α-NaAlO<sub>2</sub> (R-3m, #166) by MS2 -> theoretical band gap 5.52 eV
PtS (P42/mmc), -3% biaxial strain in the (001) plane by r2SCAN -> E<sub>strain</sub> 18.55 meV per atom, avg. in-plane stress (+ = tension) -5.335 GPa
HfCl<sub>2</sub> (Fm-3m, #225) by PBEsol -> theoretical density 7.168 g/cm3, mean NN distance 2.657 Å, unit-cell parameter a 6.137 Å, mean distance between the chlorine site and the 6 closest atoms 2.794 Å
CaMg<sub>2</sub>As<sub>2</sub> (P-3m1, #164), in the unit cell of CaMg<sub>2</sub>Sb<sub>2</sub> by PBEsol -> conduction-band effective mass 0.07 mₑ
MgZn<sub>2</sub>Te<sub>3</sub> (P3m1, #156) by PBEsol -> average volume per atom 29.7 Å^3/atom
delafossite YCuO2 (R-3m) by PBEsol -> theoretical direct gap E<sub>g</sub>,dir 2.639 eV
MoVC<sub>2</sub> (R-3m, #166) by PET-OMAD-S (machine-learned potential) -> E<sub>f</sub> -0.24 eV/atom
rock-salt NaCl, biaxial ε<sub>∥</sub> = +1.5%, (001) plane by optB88-vdW -> min. optical phonon freq. at Γ (imag. as negative) 156.2 1/cm
zinc-blende AlAs (F-43m), +3% uniaxial strain along [001] by SevenNet-0 (machine-learned potential) -> min. optical phonon freq. at Γ (imag. as negative) 280.9 1/cm
ScYGaN3 (P3m1) by PBEsol -> ε<sub>s</sub> 50.0
MgCNi3 (Pm-3m), -1% biaxial strain in the (001) plane by PBEsol -> average DOS within approximately ±0.2 eV of the Fermi level 0.858 states/eV per atom, orientationally averaged unscreened plasma frequency 3.397 eV, basal-plane Drude plasma energy ħω_p 3.408 eV, c-axis unscreened plasma energy 3.374 eV, orientation-averaged ρλ product 10.93 10⁻¹⁶ Ω m², ρ<sub>0λ</sub> within the basal plane 10.95 10⁻¹⁶ Ω m²; vs experimental value: unstrained MgCNi3 (Pm-3m): plasma energy = 2.11 eV (polycrystal, 300 K, Drude-Lorentz fit to infrared conductivity)
Na<sub>2</sub>O (Fm-3m, #225) by PBEsol (remark: doubtful) -> hole effective mass (harmonic mean over directions) 4.809 mₑ
NaNCO (R3m, #160), biaxial ε<sub>∥</sub> = +1.2%, (0001) plane by r2SCAN -> E<sub>strain</sub> 0.354 meV per atom, avg. in-plane stress (+ = tension) 0.530 GPa
ZrWSi (P3m1, #156) by PBEsol -> average volume per atom 17.7 Å^3/atom
CuNiAl<sub>3</sub> (P3m1, #156), in the unit cell of PtNiAl<sub>3</sub> by PBEsol -> average DOS within approximately ±0.2 eV of the Fermi level 0.204 states/eV per atom, orientationally averaged unscreened plasma frequency 5.576 eV, basal-plane Drude plasma energy ħω_p 5.910 eV, c-axis unscreened plasma energy 4.840 eV, orientation-averaged ρλ product 14.74 10⁻¹⁶ Ω m², ρ<sub>0λ</sub> within the basal plane 13.25 10⁻¹⁶ Ω m²
TaZr<sub>2</sub>TiN<sub>4</sub> (P4/mmm, #123) by r2SCAN -> compression modulus 289 GPa